DFT results

Calculations on Ti2Se3 in R-3m (+2% uniaxial strain along [11-20]) with r²SCAN+rVV10 yield a c-axis lattice parameter of 26.91 Å, a theoretical density of 5.336 g/cc, an average nearest-neighbor distance ⟨dNN⟩ of 2.555 Å, a minimum distance from Ti to its nearest neighbors of 2.545 Å, a distance from Ti to its farthest first-shell neighbor of 2.609 Å and a mean strain normal to the load axis of -0.528 %.

Calculations on PoSe2 in C2/m with r²SCAN+D3(BJ) yield a V/N of 29.3 Å3/atom.

Calculations on cubic K2SiF6 with DFT-PBEsol (remark: without LO-TO splitting) yield a highest phonon wavenumber at q = 0 (without LO–TO splitting) of 724 cm-1. When K2SiF6 (Fm-3m) is measured, the highest zone-centre phonon is 722 cm⁻¹ (cubic, powder, infrared and INS).

With DFT-r2SCAN, we obtain for Pb2Zn2SSe3 in P3m1 a formation energy per atom of -0.61 eV per atom.